Simulation summary

r²SCAN+rVV10 run on Ni2Te4Br (R-3m) finished: volume = 23.5 Å³/atom
r2SCAN meta-GGA run on orthorhombic CuLaBaS3 (Cmcm) finished: volume = 25.3 Å³/atom
r2SCAN meta-GGA run on Heusler Rh2MnGe (Fm-3m) finished: volume = 13.8 Å³/atom
B3LYP run on tetragonal W8SrBa7O32 (I-4) finished: volume = 17.3 Å³/atom
r2SCAN meta-GGA run on AgBe35O36 (Cm) finished: volume = 7.1 Å³/atom
r²SCAN+rVV10 run on rhombohedral Mn3Pb2O8 (R-3m) finished: volume = 13.3 Å³/atom
r2SCAN meta-GGA run on D019 Fe3Ga (P63/mmc) finished: volume = 12.2 Å³/atom; vs lab value: Fe3Ga (Pm-3m): volume 12.45 Å³/atom (diffraction)
r2SCAN meta-GGA run on monoclinic GaAu (P2_1/m) finished: volume = 17.8 Å³/atom; vs lab value: GaAu (Pnma): volume 17.14 Å³/atom (diffraction)
r²SCAN+rVV10 run on Mg2HgZn2Se5 (I-4m2) finished: volume = 25.1 Å³/atom
r2SCAN meta-GGA run on monoclinic VCaRbO4 (P2_1/m) finished: volume = 17.5 Å³/atom
HSE06 hybrid DFT run on cubic NbTi7Pb8O24 (Pm-3m) finished: volume = 12.2 Å³/atom
HSE06 hybrid DFT run on cubic double perovskite lead scandium tantalum oxide finished: volume = 13.4 Å³/atom
r2SCAN meta-GGA run on monoclinic Nb6C5 (C2/m) finished: volume = 12.1 Å³/atom; vs lab value: volume 12.00 Å³/atom (diffraction)
r2SCAN meta-GGA run on hexagonal Fe3MnTi2 (P6_3/mmc) finished: volume = 13.5 Å³/atom
r2SCAN meta-GGA run on hexagonal GaZr6C4 (P6_3/mmc) finished: volume = 15.7 Å³/atom
HSE06 hybrid DFT run on cubic NbHfSrNaO6 (F-43m) finished: volume = 13.1 Å³/atom
r2SCAN meta-GGA run on Hf2CuSi4 (Cmcm) finished: volume = 15.5 Å³/atom
r2SCAN meta-GGA run on cubic Ni27TiSi26 (Pm-3m) finished: volume = 11.1 Å³/atom
B3LYP run on monoclinic Hg9Mg7O16 (C2/m), spin-paired calculation finished: volume = 14.4 Å³/atom
HSE06+D3 run on tetragonal AlGaSb2 (I-42d) finished: volume = 27.9 Å³/atom
r²SCAN+rVV10 run on cubic La2O3 (Ia-3) finished: volume = 18.2 Å³/atom; vs lab value: volume 18.62 Å³/atom (diffraction)
HSEsol run on tetragonal Al7GaAg8Te16 (I-4) finished: volume = 29.8 Å³/atom
r²SCAN+U run on Sr2CrTaO6 (Fm-3m) finished: volume = 12.3 Å³/atom
r²SCAN+U run on orthorhombic Mn8Ba8O23 (Amm2) finished: volume = 13.7 Å³/atom